{"compound": "ordered AlP0.8As0.2", "space_group": "R3m, rhombohedral", "system": "(11-20) surface plane, 3.9 Å film", "method": "PBE", "γ_surf [J/m²]": 0.66}
{"compound": "BAs", "space_group": "P6_3/mmc, hexagonal", "system": "two-dimensional (2D) nanosheet, 5 layers", "method": "rev-vdW-DF2", "⟨d_NN⟩ [Å]": 1.956, "out-of-plane distance between the outermost atoms [Å]": 14.64, "average interlayer spacing [Å]": 3.657}
{"compound": "Cu", "system": "(110) surface plane, 3.9 Å film", "method": "PBE+D3", "DOS near E_F (about ±0.2 eV) [states/eV per atom]": 0.332}
{"compound": "half-Heusler YPtSb", "system": "vanadium replacing Y, 12.5% V", "method": "PBE", "lattice parameter a [Å]": 6.575, "avg. dopant–NN distance (4 neighbors) [Å]": 2.666, "relative variation of the volume per atom [%]": -1.799}
{"compound": "AuAgIn", "space_group": "R3m, rhombohedral", "method": "LDA", "formation energy from the elements [eV per atom]": -0.01}
{"compound": "Sn2PtSSe5", "system": "In replacing Sn (next to 1 S and 5 Se) in a sheet, 16.7% In", "method": "PBEsol", "remark": "doubtful", "electron work function [eV]": 5.81}
{"compound": "MgZnO2", "space_group": "Pmc21", "system": "(010) surface, 11.4 Å film", "method": "revPBE+D3(BJ)", "ionisation energy [eV]": 5.87}
{"compound": "NbSe2", "system": "Bi replacing Nb in a sheet, 8.33% Bi", "method": "PBE", "electron work function [eV]": 5.58}
{"compound": "L21 NbRu2Al", "system": "(110) surface plane, 8.7 Å film", "method": "PBE", "DOS near E_F (about ±0.2 eV) [states/eV per atom]": 0.585}
{"compound": "rock-salt CrN", "space_group": "Fm-3m", "system": "Mo substituting for Cr, 1 in 16", "method": "PBEsol", "remark": "not the ground state", "DOS near E_F (about ±0.4 eV) [states/eV per atom]": 0.844, "spin polarization near E_F [%]": 41.47, "net spin magnetisation per cell [μ_B]": 28.48, "highest spin moment of any atom [μ_B]": 1.871}
{"compound": "InGa2As3", "space_group": "Cm, monoclinic", "system": "neutral Ga-on-In antisite defect, under +0.8% of biaxial strain in the (10-10) plane ({211} on the underlying cubic axes), 24-atom cell", "method": "PBEsol", "mean outward relaxation of the nearest neighbours around the defect [Å]": -0.120, "greatest distance moved by any host atom [Å]": 0.143}
{"compound": "Bi2NbVO8", "space_group": "I-4m2, tetragonal", "method": "WC", "remark": "doubtful", "electron band mass [mₑ]": 2.16}
{"compound": "Pb2SnS3", "space_group": "P2_1/m, monoclinic", "system": "(010) surface plane, 6.3 Å film", "method": "PBE", "ionisation energy [eV]": 4.39}
{"compound": "NiSO", "space_group": "R3m, rhombohedral", "system": "two-dimensional (2D) nanosheet, 2 layers", "method": "rev-vdW-DF2", "theoretical electronic band gap [eV]": 0.00}
{"compound": "CoPdGe2", "space_group": "P21", "system": "(100) surface, 9.5 Å film", "method": "PBEsol", "⟨d_NN⟩ [Å]": 2.378, "slab thickness between the outermost nuclei [Å]": 8.517, "shortest interatomic distance [Å]": 2.276}
{"compound": "Mg3Zn4O7", "space_group": "R3m, rhombohedral", "system": "neutral Mg-on-Zn antisite defect (site 4 of 4), 42-atom cell", "method": "LAK", "theoretical maximum bandgap in the neighbourhood of the Fermi energy [eV]": 2.018, "theoretical E_gap (HOMO-LUMO) [eV]": 2.018}
{"compound": "chalcopyrite CuInTe2", "method": "PBEsol", "lattice parameter a [Å]": 6.179, "c-axis length [Å]": 12.39, "ρ [g/cm^3]": 6.089, "⟨d_NN⟩ [Å]": 2.618, "average distance d_avg from Cu to the 4 nearest atoms [Å]": 2.552, "measured": "a = 6.179, c = 12.36 Å, density 6.1 g/cm³ (chalcopyrite)"}
{"compound": "Al2FeCo3", "space_group": "P-3m1, trigonal", "method": "EAM (force field)", "mean atomic volume [A^3/atom]": 12.4}
{"compound": "In2AlP2As", "space_group": "P3m1, trigonal", "system": "(11-20) surface plane, 8.2 Å film", "method": "SCAN", "electron affinity χ [eV]": 3.98}
{"compound": "MoSe2", "system": "neutral Mo-on-Se antisite defect in a sheet, under -1% of biaxial strain in its plane, 36-atom cell", "method": "HSE06@PBE", "remark": "doubtful", "theoretical maximum bandgap in the neighbourhood of the Fermi energy [eV]": 1.295}
{"compound": "ordered Hf0.5Zr0.5S3", "space_group": "Pm, monoclinic", "system": "two-dimensional (2D) nanosheet, 2 layers", "method": "PBE", "remark": "doubtful", "ionisation energy [eV]": 6.08}
{"compound": "Ge5SiAsP5", "system": "two-dimensional (2D) nanosheet", "method": "r2SCAN", "remark": "doubtful", "ionisation energy [eV]": 5.95}
{"compound": "ordered Zr0.25Ti0.75Li", "space_group": "I4mm, tetragonal", "method": "PBEsol", "mean atomic volume [A^3/atom]": 18.8}
{"compound": "ordered NiAs0.5Sb0.5", "space_group": "P-6m2, hexagonal", "system": "neutral As-on-Ni antisite defect, 32-atom cell, from the pure elements", "method": "PET-OMat-S (machine-learned potential)", "formation enthalpy [eV]": 1.81}